Simulation summary

Compound  Space group  Case  experiment  Functional  Remark  Result
ZrNH  F-43m  compare: mixture  -  PBEsol against the same mixture  -  ΔE vs. competing-phase mixture (PBEsol) 72 meV per atom
rhombohedral As2Au3Cs3  R-3m, No. 166  -  -  HISS  -  HISS-predicted energy gap 2.04 eV; calculated HISS minimum direct gap minus fundamental gap 0.02 eV
tetragonal Ba2CuNiO4  I-42m, No. 121  -  -  PBE  -  magnetic moment 0.07 μB/atom
tetragonal CaCl2O5Ta2  I4/mmm, No. 139  -  -  r2SCAN+rVV10  -  bulk modulus B0 57 GPa
(H3O)AsO3  P21  -  -  r2SCAN  -  mass density 2.33 g/cc; energy above the lowest-energy combination of other phases 44 meV per atom; cohesive energy per atom 3.74 eV atom⁻¹
orthorhombic AsCsSe4Zn  I222, No. 23  -  -  r2SCAN  -  atomic volume 35.2 A^3/atom
monoclinic Br2I3Na4Tl  C2/m, No. 12  -  -  r2SCAN+rVV10  -  mass density 4.29 g/cc; energy above the lowest-energy combination of other phases 45 meV per atom; cohesive energy per atom 2.83 eV atom⁻¹
rosiaite-type O6Sb2Sr  -  -  -  G₀W₀@r2SCAN (with r2SCAN's spin-orbit coupling added)  -  calculated lowest direct energy gap at the G0W0 level including spin–orbit interaction 5.95 eV; calculated minimum direct gap minus fundamental gap from G0W0 with spin-orbit coupling 0.26 eV
trigonal Cl2Eu2Te  P-3m1, No. 164  -  -  r2SCAN+U, with Eu²⁺ and U = 5 eV  -  energy gap Eg including the 4f states at the r2SCAN+U level 2.44 eV
hexagonal N2NiW  P6_3/mmc, No. 194  -  -  r2SCAN  -  largest atom-resolved magnetic moment 1.37 μB; spontaneous magnetization 0.00 T; min(E_non-FM) − EFM -93 meV per magnetic atom
molybdenite (MoS2)  P6_3/mmc, No. 194  -  density = 5.06 g/cm³ (molybdenite), cohesive energy = 1488.1 kJ/mol (molybdenite-2H, 298 K, enthalpy of atomisation from thermochemical data)  r2SCAN+rVV10  -  mass density 4.90 g/cc; cohesive energy per atom 5.04 eV atom⁻¹
ScIr3  P4/mmm  -  -  r2SCAN  -  formation energy per atom -0.60 eV atom⁻¹
cubic MgNi4Sc  F-43m, No. 216  -  -  r2SCAN  -  bulk modulus B0 150 GPa
tetragonal Be2FN  I-42d, No. 122  -  -  r2SCAN  -  atomic volume 8.0 A^3/atom
tetragonal EuF4La2S2  I4/mmm, No. 139  -  -  r2SCAN  -  mass density 5.82 g/cc; energy above the lowest-energy combination of other phases 25 meV per atom; cohesive energy per atom 5.84 eV atom⁻¹; D(EF) 0.42 per eV per atom
tetragonal LiMn5N4  P-42m, No. 111  -  -  r2SCAN  -  formation energy per atom -0.35 eV atom⁻¹
monoclinic Gd2O7Os  Cc, No. 9  -  -  r2SCAN  -  calculated energy band gap 1.08 eV
orthorhombic B4NpOs  Pbam, No. 55  -  -  r2SCAN  the magnetic order is undecided  magnetic moment 0.00 μB/atom
tetragonal HNO2Th2  P-4m2, No. 115  -  -  r2SCAN  -  shear modulus G 86 GPa; modulus of elasticity in tension 221 GPa
Sr2CrTcO6  Cmc21  -  -  r2SCAN+U  -  largest atom-resolved magnetic moment 2.21 μB; spontaneous magnetization 0.09 T; absolute value of the spin polarization at EF 100 %; min(E_non-FM) − EFM -143 meV per magnetic atom
cubic NaO4Re  P-43m, No. 215  -  NaO4Re (I41/a): formation enthalpy = -1057 kJ/mol (evaluated thermochemical data)  r2SCAN  -  formation energy per atom -1.94 eV atom⁻¹
rhombohedral ordered Zr0.2Ti0.8N  R-3m, No. 166  -  -  PBE  -  atomic volume 10.1 A^3/atom
tetragonal ordered CaTe0.2Se0.8  I4/mmm, No. 139  -  -  vdW-DF-cx  -  formation energy per atom -2.00 eV atom⁻¹
rhombohedral Br7CeTh  R3m, No. 160  -  -  r2SCAN+U  -  calculated direct band gap 1.97 eV